Simulation summary

formula, symmetry, case, theory, remark, mean atomic volume [Å³/atom], expt.
Li2ScMnSe4, P2/m, -, GGA-PBEsol, -, 18.9, -
GaAl2B2N5, Cm, -, HSE, -, 8.6, -
Ag2ZnPbSe4, "I-4, no. 82", -, PBE0-1/3, -, 27.0, -
Mo3W2Al, "P4/mmm, no. 123", -, GGA-PBEsol, -, 15.4, -
AuNi2Si, "I4/mcm, no. 140", -, MACE-MPA-0 (machine-learned potential), -, 12.9, -
AgMnO2, "C2/m, no. 12", -, GGA-PBEsol, not the ground state, 12.2, -
TiRhAl5, "P4/mmm, no. 123", -, SCAN, -, 15.8, -
Ga3B4P7, "I-4m2, no. 119", -1% biaxial strain in the (100) plane, r2SCAN+D4, -, 14.6, -
Li2GaAlSe4, "I-42m, no. 121", -, PET-OMAD-S+D3(BJ) (machine-learned potential), -, 21.7, -
Be2Ge2P3Bi, "C2, no. 5", -, GGA-PBEsol, -, 19.4, -
AuSCl, "P-1, no. 2", -, optB86b-vdW, -, 23.7, -
MoCo, "P4/mmm, no. 123", +1% biaxial strain in the (001) plane, BEEF-vdW, -, 13.2, -
RaAuTeF, P4/nmm, -, HSE12s, -, 25.9, -
TiCu4Al, Cmmm, -, optB88-vdW, -, 13.0, -
ZrS2, Fd-3m, -, PET-OMAD-S (machine-learned potential), -, 22.6, -
CsSnBr3, "I4/mcm, no. 140", -, SevenNet-0+D3(BJ) (machine-learned potential), -, 38.4, -
Sr2NiO2F2, I4/mmm, -, r²SCAN, -, 14.1, -
MoIr3, "Pm-3m, no. 221", -, DFT-LDA, -, 13.9, MoIr3 (P63/mmc): volume = 14.29 Å³/atom (diffraction)
Zn5InTe, "P4/mmm, no. 123", -, optB86b-vdW, -, 19.9, -
HfHgSe2, "R-3m, no. 166", -, GGA-PBEsol, -, 28.5, -
CdSnGePAs, "P1, no. 1", -, r²SCAN, -, 24.1, -
TaAu5, "P-62m, no. 189", -, r2SCAN+SOC, -, 17.2, -
KLaPbF6, "P3, no. 143", -, r²SCAN, -, 15.5, -
ScNiGa5, "P4/mmm, no. 123", -, PET-OMat-S (machine-learned potential), -, 16.5, -
CaGeSeO6, "P312, no. 149", -, HSE, -, 11.6, -
CuGaBr4, "I-4, no. 82", -, GGA-PBEsol, doubtful: two programs disagree under PBEsol, 28.9, -
Ga4Se3STe2, "Cm, no. 8", -, r²SCAN, -, 28.4, -
InBiO4, "Cmmm, no. 65", -0.75% biaxial strain in the (001) plane, r²SCAN, -, 13.2, -
SnPbInI7, "Cm, no. 8", -, rev-vdW-DF2, -, 40.0, -
Ge2BiAsTe5, "Cm, no. 8", -, r²SCAN, -, 31.9, -
InGaAl2P4, "P-42m, no. 111", -, r²SCAN, -, 21.6, -
MnRh, "Pmma, no. 51", -, HSE, not the ground state; doubtful, 11.9, MnRh (Pm-3m): volume = 14.10 Å³/atom (diffraction)